DFT results

formula	symmetry	case	experiment	method	remark	result
MoNbSe6W	No. 156	-	-	GFN1-xTB (tight binding)	doubtful: it relaxed to a cell whose proportions differ from the given one's by over 8%	C33 97.47 GPa; C44 11.80 GPa; ν (Hill average) 0.281
Zr4Ru2NiGa	R-3m	-0.8% uniaxial strain along [0001]	-	r2SCAN	-	mean atomic volume 17.5 Å³/atom
Co7Fe2Pt3	No. 8	-	-	PBEsol	-	N(E) within ~0.4 eV of E_F 1.039 states/eV per atom; degree of spin polarisation around E_F -47.38 %; largest single-site spin moment (m_max) 2.735 μ_B
MnGeO2	Cmc21	-	-	SCAN+rVV10	-	calculated lowest direct band-gap energy E_dir 1.607 eV
CO2	Pa-3	-	volume = 14.82 Å³/atom (150 K, diffraction)	optB88-vdW	-	mean atomic volume 13.2 Å³/atom
AsFe2I	No. 160	at 1.5 GPa	-	r2SCAN+rVV10	-	N(E) within ~0.2 eV of E_F 0.634 states/eV per atom; average v_F 2.379 10⁵ m/s; degree of spin polarisation around E_F -25.28 %; largest single-site spin moment (m_max) 2.607 μ_B
Au2Br4KRb5	No. 12	-	-	HSE06	-	calculated lowest direct band-gap energy E_dir 3.779 eV; polycrystalline shear modulus in the Voigt-Reuss-Hill approximation 6.12 GPa; isotropic Young's modulus in the Voigt–Reuss–Hill (VRH) scheme 15.57 GPa; ν (Hill average) 0.273; polycrystalline longitudinal elastic wave velocity v_l 2.258 km/s; polycrystalline transverse sound velocity 1.262 km/s
Cd6Se5S	P-62m	-	-	PBEsol	-	formation energy -0.44 eV/atom
LiO4RbW	No. 173	-	-	AM05	-	mean atomic volume 19.0 Å³/atom
IrNi3Au6Al2	P3m1	-	-	BEEF-vdW	-	N(E) within ~0.4 eV of E_F 0.707 states/eV per atom
Cs2Hg2Te3	No. 12	-	-	WC	doubtful: it includes the strain energy of another functional's geometry	formation energy -0.66 eV/atom
NbO12P6	No. 148	-	-	vdW-DF2	-	mean atomic volume 15.5 Å³/atom